crystal, symmetry, system, method, remark, result, measured
2H ε-gallium monoselenide, -, "isolated sheet, 4 layers", HSE06@PBE, -, ionization potential (IP) 5.54 eV, GaSe (P-6m2): ionisation energy 5.4 eV (ultraviolet photoemission in ultrahigh vacuum)
Ga2CuInO4, P-6m2, "neutral O_i, 32-atom cell", PBEsol, -, max. displacement of host atoms 0.203 Å, -
MnCdTe2, Cm, "P_Te (next to 1 Cd and 3 Mn), 1 in 16", PBEsol, -, ΔE_sub 0.89 eV, -
yttrium platinum bismuth, F-43m, -, PBE0, "doubtful: the k-mesh, or the interpolation on it, may be too coarse", calculated maximum gap around the Fermi energy 0.612 eV; calculated electronic gap between occupied and empty levels 0.612 eV, -